Simulation summary

[PET-OMat-S (machine-learned potential)] fcc Ca (Fm-3m): longitudinal sound velocity vl (polycrystalline) = 4.217 km/s, transverse acoustic velocity vT in polycrystalline form = 2.303 km/s, Debye characteristic temperature from elastic data = 219.9 K; vs observed: longitudinal speed of sound 4.39 km/s, transverse speed of sound 2.49 km/s, Debye temperature 230 K (fcc)
[MACE-MPA-0 (machine-learned potential)] cubic TiNi4Al (F-43m): longitudinal sound velocity vl (polycrystalline) = 6.056 km/s, transverse acoustic velocity vT in polycrystalline form = 3.151 km/s, Debye characteristic temperature from elastic data = 454.6 K
[SevenNet-l3i5 (machine-learned potential)] Co (Fm-3m): longitudinal sound velocity vl (polycrystalline) = 4.529 km/s, transverse acoustic velocity vT in polycrystalline form = 2.654 km/s, Debye characteristic temperature from elastic data = 394.6 K; vs observed: Debye temperature 410 K (cubic); Co (P63/mmc): longitudinal speed of sound 5.88 km/s (293 K), transverse speed of sound 3000 m/s
[PET-MAD-S 1.6 (machine-learned potential)] cubic La3TlC (Pm-3m): longitudinal sound velocity vl (polycrystalline) = 3.982 km/s, transverse acoustic velocity vT in polycrystalline form = 2.368 km/s, Debye characteristic temperature from elastic data = 256.5 K
[GGA-PBE] δ-WN (P-6m2): longitudinal sound velocity vl (polycrystalline) = 6.137 km/s, transverse acoustic velocity vT in polycrystalline form = 3.231 km/s, Debye characteristic temperature from elastic data = 493.2 K
[EAM (force field)] cubic CoNiAl2 (Fm-3m): longitudinal sound velocity vl (polycrystalline) = 5.317 km/s, transverse acoustic velocity vT in polycrystalline form = 2.236 km/s, Debye characteristic temperature from elastic data = 318.6 K
[GFN1-xTB (tight binding)] fcc Ti: longitudinal sound velocity vl (polycrystalline) = 7.365 km/s, transverse acoustic velocity vT in polycrystalline form = 3.770 km/s, Debye characteristic temperature from elastic data = 476.8 K; vs observed: Ti (P63/mmc): longitudinal speed of sound 6.263 km/s, transverse speed of sound 3.125 km/s (polycrystal, 295 K); Ti (phase not stated): Debye temperature 420 K (mostly from low-temperature calorimetry)
[GGA-PBEsol] zinc-blende HgS: longitudinal sound velocity vl (polycrystalline) = 3.279 km/s, transverse acoustic velocity vT in polycrystalline form = 1.449 km/s, Debye characteristic temperature from elastic data = 165.3 K; vs observed: HgS (cinnabar, P3121): longitudinal speed of sound 2.4 km/s, transverse speed of sound 1.27 km/s; HgS (phase not stated): Debye temperature 152 K (calorimetric, extrapolated to 0 K)
[SevenNet-l3i5 (machine-learned potential)] V6FePt (Pm-3): longitudinal sound velocity vl (polycrystalline) = 5.738 km/s, transverse acoustic velocity vT in polycrystalline form = 2.502 km/s, Debye characteristic temperature from elastic data = 356.6 K
[MACE-MPA-0 (machine-learned potential)] rock-salt YSb: longitudinal sound velocity vl (polycrystalline) = 4.261 km/s, transverse acoustic velocity vT in polycrystalline form = 2.467 km/s, Debye characteristic temperature from elastic data = 262.2 K
[GFN1-xTB (tight binding)] rock-salt TiC: longitudinal sound velocity vl (polycrystalline) = 9.516 km/s, transverse acoustic velocity vT in polycrystalline form = 5.255 km/s, Debye characteristic temperature from elastic data = 814.6 K; vs observed: longitudinal speed of sound 10.12 km/s (ceramic, ultrasonic pulse-echo), transverse speed of sound 6.1 km/s (ceramic, 96% dense, pulse-echo ultrasonic), Debye temperature 940 K (from elastic constants)
[SevenNet-0 (machine-learned potential)] Ta3VC4 (Pm-3m), on the lattice of Hf3VC4: longitudinal sound velocity vl (polycrystalline) = 5.504 km/s, transverse acoustic velocity vT in polycrystalline form = 2.853 km/s, Debye characteristic temperature from elastic data = 417.7 K
[GFN1-xTB (tight binding)] B3 AlP, on the lattice of GaP: longitudinal sound velocity vl (polycrystalline) = 6.950 km/s, transverse acoustic velocity vT in polycrystalline form = 4.070 km/s, Debye characteristic temperature from elastic data = 475.7 K; vs observed: unstrained AlP (F-43m): Debye temperature 687 K (300 K)
[SevenNet-l3i5 (machine-learned potential)] cubic Hf3NbN4 (Pm-3m): longitudinal sound velocity vl (polycrystalline) = 5.731 km/s, transverse acoustic velocity vT in polycrystalline form = 2.865 km/s, Debye characteristic temperature from elastic data = 424.0 K
[GGA-PBEsol] AuS (F-43m): longitudinal sound velocity vl (polycrystalline) = 3.345 km/s, transverse acoustic velocity vT in polycrystalline form = 0.884 km/s, Debye characteristic temperature from elastic data = 108.0 K
[PET-MAD-S 1.6 (machine-learned potential)] cubic LiPbH3 (Pm-3m), on the lattice of LiBaH3: longitudinal sound velocity vl (polycrystalline) = 2.890 km/s, transverse acoustic velocity vT in polycrystalline form = 1.796 km/s, Debye characteristic temperature from elastic data = 252.7 K
[optB88-vdW] cubic Ca3Sr (Pm-3m): longitudinal sound velocity vl (polycrystalline) = 3.576 km/s, transverse acoustic velocity vT in polycrystalline form = 1.899 km/s, Debye characteristic temperature from elastic data = 178.2 K
[PET-MAD-S 1.6 (machine-learned potential)] CsCl-type LaHg (Pm-3m): longitudinal sound velocity vl (polycrystalline) = 2.719 km/s, transverse acoustic velocity vT in polycrystalline form = 1.238 km/s, Debye characteristic temperature from elastic data = 134.2 K
[PET-OMAD-S (machine-learned potential)] Mg4HfN4 (P-43m): longitudinal sound velocity vl (polycrystalline) = 6.961 km/s, transverse acoustic velocity vT in polycrystalline form = 3.887 km/s, Debye characteristic temperature from elastic data = 547.9 K
[PET-OMAD-S (machine-learned potential)] cubic Cr (Im-3m): longitudinal sound velocity vl (polycrystalline) = 6.903 km/s, transverse acoustic velocity vT in polycrystalline form = 3.456 km/s, Debye characteristic temperature from elastic data = 517.4 K; vs observed: longitudinal speed of sound 6608 m/s (293 K), transverse speed of sound 4.005 km/s (polycrystal, 293 K), Debye temperature 630 K (bcc)
[PET-OMat-S (machine-learned potential)] cubic VC (Fm-3m), on the lattice of TiC: longitudinal sound velocity vl (polycrystalline) = 8.347 km/s, transverse acoustic velocity vT in polycrystalline form = 5.159 km/s, Debye characteristic temperature from elastic data = 781.2 K
[PET-OMAD-S (machine-learned potential)] NaSbF6 (Fm-3m): longitudinal sound velocity vl (polycrystalline) = 3.358 km/s, transverse acoustic velocity vT in polycrystalline form = 1.772 km/s, Debye characteristic temperature from elastic data = 221.9 K
[PET-OMat-S (machine-learned potential)] cubic PbNbO3 (Pm-3m): longitudinal sound velocity vl (polycrystalline) = 5.552 km/s, transverse acoustic velocity vT in polycrystalline form = 2.697 km/s, Debye characteristic temperature from elastic data = 375.5 K
[GGA-PBEsol] AlGa2PAs2 (Imm2): longitudinal sound velocity vl (polycrystalline) = 5.543 km/s, transverse acoustic velocity vT in polycrystalline form = 3.185 km/s, Debye characteristic temperature from elastic data = 376.5 K